Calculations on orthorhombic Mn2B2Si (#65) with PBEsol yield a lattice parameter a of 2.919 angstrom, a b of 10.64 angstrom, a unit-cell parameter c of 2.713 angstrom, a crystallographic density D_x of 6.291 g/cm3 and a mean nearest-neighbour distance of 1.986 angstrom.
Calculations on Pb2Sn2TeSSe2 (Cm) with rev-vdW-DF2 yield a lattice parameter a of 14.87 angstrom, a b of 4.305 angstrom, a unit-cell parameter c of 8.807 angstrom, a crystallographic density D_x of 7.046 g/cm3, a mean nearest-neighbour distance of 2.800 angstrom and a β angle of the conventional unit cell of 125.9 deg.
Calculations on trigonal MoNb3Ti2C4 (#156) with PBEsol yield a lattice parameter a of 3.074 angstrom, a unit-cell parameter c of 15.19 angstrom, a crystallographic density D_x of 6.924 g/cm3 and a mean nearest-neighbour distance of 2.125 angstrom.
With r²SCAN, we obtain for Cd3Zn5Te8 (R3m) (at 1.5 GPa) a lattice parameter a of 4.383 angstrom, a unit-cell parameter c of 86.69 angstrom, a crystallographic density D_x of 5.819 g/cm3, a mean nearest-neighbour distance of 2.662 angstrom, a shortest Te–neighbor distance in the first coordination shell of 2.617 angstrom and a first-shell Te bond distance (max.) of 2.792 angstrom.
With r²SCAN, we obtain for orthorhombic GaHgZnV (#47) a lattice parameter a of 3.865 angstrom, a b of 3.912 angstrom, a unit-cell parameter c of 4.136 angstrom, a crystallographic density D_x of 10.27 g/cm3 and a mean nearest-neighbour distance of 2.750 angstrom.
With r²SCAN, we obtain for monoclinic AlAu4Ag4 (#8) (biaxially strained by +2% in the (001) plane) a lattice parameter a of 12.39 angstrom, a b of 4.229 angstrom, a unit-cell parameter c of 8.570 angstrom, a crystallographic density D_x of 13.33 g/cm3, a mean nearest-neighbour distance of 2.790 angstrom and a shortest Ag–neighbor distance in the first coordination shell of 2.785 angstrom.
With r²SCAN+rVV10, we obtain for monoclinic VMnSe3 (#11) (biaxially strained by +2.25% in the (001) plane) a lattice parameter a of 6.895 angstrom, a b of 3.569 angstrom, a unit-cell parameter c of 9.020 angstrom, a crystallographic density D_x of 5.430 g/cm3, a mean nearest-neighbour distance of 2.492 angstrom and a shortest Mn–neighbor distance in the first coordination shell of 2.475 angstrom.
With HSE06, we obtain for trigonal AlGa5B2N8 (#156) (at 6 gigapascals) a lattice parameter a of 3.008 angstrom, a unit-cell parameter c of 19.67 angstrom, a crystallographic density D_x of 5.486 g/cm3, a mean nearest-neighbour distance of 1.773 angstrom, a shortest B–neighbor distance in the first coordination shell of 1.494 angstrom and a first-shell B bond distance (max.) of 1.502 angstrom.
With HSE06, we obtain for monoclinic Hg5Mg2STe6 (#8) (remark: doubtful: two programs disagree under PBEsol) a lattice parameter a of 32.55 angstrom.
Calculations on SnGe12Si3 (Pm) with r²SCAN yield a lattice parameter a of 6.962 angstrom, a b of 4.017 angstrom, a unit-cell parameter c of 13.33 angstrom, a crystallographic density D_x of 4.861 g/cm3, a mean nearest-neighbour distance of 2.435 angstrom and a β angle of the conventional unit cell of 100.0 deg.
With r²SCAN, we obtain for trigonal NbTaTiN3 (#156) (at 9 gigapascals) a lattice parameter a of 3.026 angstrom, a unit-cell parameter c of 7.611 angstrom, a crystallographic density D_x of 10.01 g/cm3, a mean nearest-neighbour distance of 2.138 angstrom, a shortest N–neighbor distance in the first coordination shell of 2.096 angstrom and a first-shell N bond distance (max.) of 2.220 angstrom.
With r²SCAN+D3(BJ), we obtain for monoclinic C12H6N2O2S2 (#14) a lattice parameter a of 8.196 angstrom, a b of 4.698 angstrom, a unit-cell parameter c of 15.44 angstrom, a crystallographic density D_x of 1.690 g/cm3, a mean nearest-neighbour distance of 1.225 angstrom and a β angle of the conventional unit cell of 114.9 deg. Experimentally, it has a = 8.236 Å (single crystal, 171 K, single-crystal X-ray diffraction, on the paper's own axes).
Calculations on triclinic CsH5P2O8 (#2) (biaxially strained by +1.5% in the (100) plane) with r²SCAN yield a lattice parameter a of 6.788 angstrom, a b of 7.903 angstrom, a unit-cell parameter c of 8.265 angstrom, a crystallographic density D_x of 2.759 g/cm3, a mean nearest-neighbour distance of 1.326 angstrom and a shortest H–neighbor distance in the first coordination shell of 0.971 angstrom.
With r²SCAN, we obtain for rhombohedral In5PAs4 (#166) a lattice parameter a of 3.978 angstrom, a unit-cell parameter c of 49.32 angstrom, a crystallographic density D_x of 6.669 g/cm3 and a mean nearest-neighbour distance of 2.809 angstrom.
With r²SCAN, we obtain for orthorhombic Ti3SiO (#63) a lattice parameter a of 3.145 angstrom, a b of 10.37 angstrom, a unit-cell parameter c of 7.949 angstrom, a crystallographic density D_x of 4.811 g/cm3 and a mean nearest-neighbour distance of 2.194 angstrom.
With r²SCAN, we obtain for BeHgPbSe4 (C2) a lattice parameter a of 8.409 angstrom, a b of 10.73 angstrom, a unit-cell parameter c of 5.946 angstrom, a crystallographic density D_x of 6.412 g/cm3 and a mean nearest-neighbour distance of 2.369 angstrom.
Calculations on trigonal Ga3In5Te4Se4 (#156) (at 6 gigapascals) with HSE06+D3 yield a lattice parameter a of 3.906 angstrom, a unit-cell parameter c of 32.05 angstrom, a crystallographic density D_x of 6.311 g/cm3, a mean nearest-neighbour distance of 2.588 angstrom, a shortest In–neighbor distance in the first coordination shell of 2.549 angstrom and a first-shell In bond distance (max.) of 2.737 angstrom.
Calculations on tetragonal ReZnPb2O6 (#87) with r²SCAN yield a lattice parameter a of 5.561 angstrom, a unit-cell parameter c of 8.218 angstrom, a crystallographic density D_x of 9.957 g/cm3 and a mean nearest-neighbour distance of 2.079 angstrom.
With r²SCAN, we obtain for monoclinic Al7Co2Nb2Ta (#8) (-1.5% [010] uniaxial strain) a lattice parameter a of 13.51 angstrom, a b of 5.325 angstrom, a unit-cell parameter c of 4.914 angstrom, a crystallographic density D_x of 6.341 g/cm3, a mean nearest-neighbour distance of 2.628 angstrom and a shortest Ta–neighbor distance in the first coordination shell of 2.664 angstrom.
Calculations on monoclinic Cr2Y2C3 (#12) (biaxially strained by -2% in the (001) plane) with r²SCAN yield a lattice parameter a of 10.17 angstrom, a b of 3.311 angstrom, a unit-cell parameter c of 5.644 angstrom, a crystallographic density D_x of 5.767 g/cm3, a mean nearest-neighbour distance of 2.054 angstrom and a shortest C–neighbor distance in the first coordination shell of 1.854 angstrom.
With HSE06, we obtain for monoclinic CdMg2CaTe3Se (#12) a lattice parameter a of 8.489 angstrom, a b of 12.00 angstrom, a unit-cell parameter c of 5.919 angstrom, a crystallographic density D_x of 5.095 g/cm3 and a mean nearest-neighbour distance of 2.859 angstrom.
With r²SCAN, we obtain for Au2Cu3 (I4/mmm) a lattice parameter a of 3.077 angstrom, a unit-cell parameter c of 14.72 angstrom, a crystallographic density D_x of 13.93 g/cm3 and a mean nearest-neighbour distance of 2.597 angstrom.
With r²SCAN, we obtain for tetragonal V2TaGe2 (#127) a lattice parameter a of 6.711 angstrom, a unit-cell parameter c of 3.284 angstrom, a crystallographic density D_x of 9.613 g/cm3, a mean nearest-neighbour distance of 2.533 angstrom, a shortest Ta–neighbor distance in the first coordination shell of 2.620 angstrom and a first-shell Ta bond distance (max.) of 2.620 angstrom.
Calculations on orthorhombic ZnCa3 (#63) with r²SCAN yield a lattice parameter a of 4.050 angstrom, a b of 13.45 angstrom, a unit-cell parameter c of 10.11 angstrom, a crystallographic density D_x of 2.239 g/cm3 and a mean nearest-neighbour distance of 3.120 angstrom. When ZnCa3 (Cmcm) is measured, the density is 2.2 g/cm³ (Re3B type, X-ray density, X-ray diffraction).